First-principles data

Experiment gives Pt (Fm-3m) a volume of 15.09 Å³/atom (diffraction). We ran r2SCAN on fcc Pt and found that its volume is 15.3 Å³ per atom.